Computed values

Q: What does DFT-r2SCAN give for the (10-10) NbReSi surface (P-62m) (thickness t = 17.8 Å) (remark: doubtful: it includes the strain energy of another functional's geometry)?
A: The surface energy γ is 2.68 J/m^2.

Task: estimate the PBE+D4 result for Ga2PAs (P3m1).
Answer: theoretical energy gap 0.87 eV
In the lab, Ga2PAs (alloy, F-43m) shows a band gap of 2.0 eV (300 K).

Q: What does DFT-PBE give for D03 Fe3Co?
A: The total magnetic moment per atom is 2.33 μB/atom.
In experiments on Fe0.75Co0.25 (alloy, Im-3m), the saturation moment per atom is 2.45 μB (magnetization).

Q: What does DFT-PBEsol give for the (1 0 0) WPt3 surface (I4/mmm) (thickness t = 5.9 Å) (remark: doubtful: it includes the strain energy of another functional's geometry)?
A: The surface energy γ is 2.91 J/m^2.

Task: estimate the DFT-PBEsol result for fluorite-type lead(II) fluoride (remark: doubtful).
Answer: low-frequency dielectric constant 27.5
In experiments on it, the static permittivity is 29.3 (cubic, temperature doubtful, printed as about 20 K).

Task: estimate the PET-OMat-S (machine-learned potential) result for CSi7 (R3m).
Answer: volume 17.8 Å³/atom

Q: What does PBEsol+D3(BJ) give for wurtzite AlN (P63mc) (remark: doubtful: it includes the strain energy of another functional's geometry)?
A: The ΔHf is -1.56 eV per atom.
Experiment gives it a formation enthalpy of -318 kJ/mol (298 K, Kubaschewski thermochemical tables).

Q: What does DFT-PBEsol give for the (1 1 0) Li2ScAg2 surface (C2/m) (thickness t = 6.9 Å)?
A: The avg. NN distance rNN is 2.687 angstrom, the vertical distance between the film's topmost and bottommost nuclei is 7.202 angstrom and the minimum interatomic distance is 2.634 angstrom.